Mg2RhCuSb2 [P-4m2], (100) surface
functional: r2SCAN
surface energy: 1.0 J/m2

NaGdSi₂N₄ [#82]
functional: HSE06
calculated band gap: 4.8 eV

PbMgMo₃O₁₂ [#14]
functional: r2SCAN
shear modulus: 20 GPa
Young's modulus: 46 GPa

Sr₂ZnTaO₅F [#7]
functional: r2SCAN
formation energy: -3.1 eV/atom

CsRbIn2Sb2Te2 [P-1]
functional: r2SCAN+rVV10
formation energy: -0.7 eV/atom

K2Mo2O7 [C2/m], (010) surface
functional: r2SCAN
surface energy: 0.2 J/m2

La₄₈Ni₁₅N [#8]
functional: r2SCAN
volume: 30 Å³/atom

Ba₉Bi₂Te₆ [#14]
functional: HSE06
calculated band gap: 1.2 eV

Sr2LaAlO5 [Ima2]
functional: an estimate of Ce³⁺'s light (PBEsol ΔSCF and a learned potential's force constants, scaled to measurement)
estimated energy of Ce³⁺'s 5d-4f emission: 2.54 eV

C15 NbCo₂(110) surface
functional: r2SCAN
surface energy: 2.8 J/m2

HfSe2S [P21/m]
functional: r2SCAN+rVV10
magnetic moment: 0.0 μB/atom

Ta₄VO₅(AsO₄)₅ [#85]
functional: r2SCAN+D4
density: 6.12 g/cm³
energy above competing phases: 5 meV/atom

NaLa₁₂Sn₂VO₂₄ [#148]
functional: r2SCAN
remark: the magnetic order is undecided
magnetic moment: 0.1 μB/atom

LaPb₆Bi [#225]
functional: r2SCAN
magnetic moment: 0.0 μB/atom

Ta₃B₂(110) surface [#127]
functional: r2SCAN
surface energy: 3.6 J/m2

Zr7N8 [Fmm2]
functional: r2SCAN
formation energy: -1.8 eV/atom

CsTi₂TaS₆ [#188]
functional: r2SCAN
density: 3.75 g/cm³
energy above competing phases: 24 meV/atom
cohesive energy: 5.11 eV/atom
states at Fermi level: 0.45 per eV per atom

Ca₄SnAs₄ [#9]
functional: r2SCAN
volume: 27 Å³/atom

Sc₂Hf₄Ta₂C₇O [#166], nonmagnetic calculation
functional: r2SCAN
density: 11.00 g/cm³
cohesive energy: 7.89 eV/atom
states at Fermi level: 0.172 per eV per atom

Bi₁₂GaO₂₀ [#197]
functional: r2SCAN
remark: with most of the surface rearranged
elongation of the equilibrium shape: 1
flatness of the equilibrium shape: 1
mean surface energy of the equilibrium shape: 0.47 J/m²
formation energy of a 5 nm particle: -1.253 eV per atom
sphericity of the equilibrium shape: 0.97

Ti3Mo2Tc2 [R-3m], (0001) surface
functional: r2SCAN
surface energy: 2.9 J/m2

AuHf2(PO4)3 [R-3c]
functional: r2SCAN
density: 5.41 g/cm³
energy above competing phases: 59 meV/atom
cohesive energy: 6.03 eV/atom

HfSnO₄ [#38]
functional: r2SCAN
bulk modulus: 216 GPa

KCu₆AlAs₂ [#166]
functional: r2SCAN
magnetic moment: 0.0 μB/atom